Simulation summary

With DFT (LDA), we obtain for ordered NiGa0.5Al0.5 [Fm-3m] (remark: without LO-TO splitting) a highest optical phonon frequency at Γ of 318 cm-1. Calculations on FePd (iron palladium) [R-3m] with MEAM (force field) (remark: without LO-TO splitting) yield a highest optical phonon frequency at Γ of 172 cm-1. When unstrained ZrO2 (tetragonal, P42/nmc) is measured, the highest zone-centre phonon is 648 cm⁻¹ (powder, Raman spectroscopy). Calculations on tetragonal zirconia (+2.4% uniaxial deformation along [001]) with DFT-PBEsol (remark: without LO-TO splitting) yield a highest optical phonon frequency at Γ of 640 cm-1. When GaN (F-43m) is measured, the highest zone-centre phonon is 552 cm⁻¹. Calculations on rock salt gallium nitride with GFN1-xTB (tight binding) (remark: without LO-TO splitting) yield a highest optical phonon frequency at Γ of 106 cm-1. Calculations on LuTaO4 [P-4m2] (at 12 GPa) with PET-OMat-S (machine-learned potential) (remark: without LO-TO splitting) yield a highest optical phonon frequency at Γ of 712 cm-1. With DFT-PBE, we obtain for GeSe2 (germanium diselenide) [I-42d] (remark: without LO-TO splitting) a highest optical phonon frequency at Γ of 283 cm-1. Calculations on InAl2GaO6 [R3] (+3% biaxial strain in the (0001) plane) with DFT-PBE (remark: without LO-TO splitting) yield a highest optical phonon frequency at Γ of 630 cm-1. With PET-OMat-S (machine-learned potential), we obtain for Ga3Al3As2Sb4 [Cm] (remark: without LO-TO splitting) a highest optical phonon frequency at Γ of 335 cm-1. Calculations on A15 trivanadium silicide with PET-OMAD-S (machine-learned potential) (remark: without LO-TO splitting) yield a highest optical phonon frequency at Γ of 353 cm-1. Experiment gives MoP (P-6m2) a highest zone-centre phonon of 409 cm⁻¹ (single crystal, Raman at room temperature). Calculations on WC-type molybdenum phosphide with DFT-PBE (remark: without LO-TO splitting) yield a highest optical phonon frequency at Γ of 401 cm-1. Experiment gives unstrained Si (Fd-3m) a highest zone-centre phonon of 520.9 cm⁻¹ (Raman). Calculations on Si (silicon) [Ia-3] (-1% (001) biaxial strain) with DFT (LDA) (remark: without LO-TO splitting) yield a highest optical phonon frequency at Γ of 483 cm-1. With SevenNet-l3i5 (machine-learned potential), we obtain for TlAg2AsO4 [I-42m] (remark: without LO-TO splitting) a highest optical phonon frequency at Γ of 707 cm-1.